First-principles data

Calculations on a neutral Te vacancy in Ba3MgCdSb2Te2 (R3m) with r²SCAN+rVV10 yield a M<sub>tot</sub>(with vacancy) − M<sub>tot</sub>(pristine) of 1 μ_B.

With r²SCAN, we obtain for lutetium pyrogermanate (C2/m) a ρ of 6.76 g/cm3, an energy above the convex hull of competing phases of 28 meV atom⁻¹ and an E<sub>coh</sub> per atom of 6.11 eV/atom.

Calculations on LaNaSe<sub>2</sub> (R-3m) with r²SCAN+rVV10 yield a rigidity modulus of 24 GPa and a Young's modulus (Y) of 59 GPa.

Calculations on SrNbO3 (Cmcm) with r²SCAN yield a formation energy per atom of -3.01 eV/atom.

Calculations on Nb<sub>6</sub>PdSeTa (P4/nmm) with rev-vdW-DF2 yield a total magnetic moment per atom of 0.00 μB/atom.

Calculations on As<sub>12</sub>CdMg<sub>5</sub>Sn<sub>6</sub> (I-4) with the study of doping limits (r²SCAN, against HSE06's band edges) yield a Fermi-level limit for hole doping, measured upward from the top of the valence band of 0.39 eV and an n-type doping limit (E<sub>CBM</sub> − E<sub>F</sub>) of -0.63 eV.

With r²SCAN, we obtain for a (01-12) slab of CuGa<sub>6</sub>Rh<sub>3</sub> (P3m1) a γ<sub>surf</sub> of 1.16 J/m2.

Calculations on MnPt12Sn3 (P4/mmm) with r²SCAN (remark: the magnetic order is undecided) yield a maximum atomic magnetic moment μ<sub>max</sub> of 4.18 μ_B, a saturation magnetic polarisation J<sub>s</sub> of 0.24 T, an unsigned degree of spin polarisation at E<sub>F</sub> of 6 % and a magnetic energy difference ΔE = E<sub>other</sub> − E<sub>FM</sub> (lowest-energy other order) of -2 meV per magnetic atom.

With r²SCAN+rVV10, we obtain for a (010) slab of Lu<sub>3</sub>Pd (Pnma) a vacuum work function of 3.09 eV.

With r²SCAN, we obtain for Co<sub>3</sub>Sb<sub>3</sub>ScZr<sub>2</sub> (Imm2) (remark: the magnetic order is undecided) a total magnetic moment per atom of 0.08 μB/atom.

Calculations on HgSn13Se26 (R-3) with r²SCAN+rVV10 yield a ρ of 5.91 g/cm3, an energy above the convex hull of competing phases of 32 meV atom⁻¹ and an E<sub>coh</sub> per atom of 3.30 eV/atom.

With HSE06+D3, we obtain for AsBaFSr (P2<sub>1</sub>/c) a total magnetic moment per atom of 0.00 μB/atom.

Calculations on CdO<sub>4</sub>Sr<sub>3</sub> (I-43m) with r²SCAN yield a ρ of 5.68 g/cm3, an energy above the convex hull of competing phases of 22 meV atom⁻¹ and an E<sub>coh</sub> per atom of 4.75 eV/atom.

Calculations on As<sub>6</sub>O<sub>25</sub>Si<sub>5</sub> (R-3) with r²SCAN+rVV10 yield a ρ of 3.52 g/cm3, an energy above the convex hull of competing phases of 42 meV atom⁻¹ and an E<sub>coh</sub> per atom of 5.09 eV/atom.

With r²SCAN+rVV10, we obtain for AgCuMgSiTe<sub>4</sub> (Pc) a formation energy per atom of -0.31 eV/atom.

With r²SCANh, we obtain for In4Se5S (C2/m) a formation energy per atom of -0.65 eV/atom.

With r²SCAN, we obtain for the (101) surface of BeRh2O4 (Pnma) a γ<sub>surf</sub> of 2.05 J/m2.

With r²SCAN+rVV10, we obtain for Al<sub>4</sub>Cr<sub>3</sub>Te<sub>12</sub>Zn<sub>2</sub> (C2/m) a formation energy per atom of -0.51 eV/atom.

Calculations on a (111) slab of B<sub>2</sub>CeOs<sub>2</sub> (Fddd) with RPBE yield a RPBE molecular adsorption energy of N<sub>2</sub> of -0.84 eV.

With r²SCAN+rVV10, we obtain for Ti<sub>14</sub>SnV<sub>8</sub>CH<sub>3</sub>Se<sub>42</sub> (R3) a ρ of 4.77 g/cm3, an energy above the convex hull of competing phases of 57 meV atom⁻¹, an E<sub>coh</sub> per atom of 4.54 eV/atom and an electronic density of states at the Fermi level N(E<sub>F</sub>) of 0.37 per eV per atom.

Calculations on AgAlTe2 (I-42d) with r²SCAN+rVV10 yield a surface tellurium vacancy formation energy of 1.50 eV.

Calculations on SnSrTe<sub>2</sub> (P-3m1) with r²SCANh yield a formation energy per atom of -1.14 eV/atom.

With an estimate of Ce³⁺'s light (r²SCAN+U ΔSCF and a learned potential's force constants, scaled to measurement), we obtain for Ca<sub>2</sub>N<sub>8</sub>Si<sub>5</sub> (P2<sub>1</sub>) an estimated photon energy of 5d → 4f emission from trivalent cerium of 2.54 eV.

Calculations on a (111) slab of B<sub>4</sub>Co<sub>19</sub>Si<sub>8</sub> (C2) with RPBE yield an oxygen adsorption energy calculated with the RPBE functional of -0.73 eV, a nitrogen adsorption energy calculated with the RPBE functional of -0.66 eV and a DFT-RPBE ΔΔE_ads(N − O) of 0.07 eV.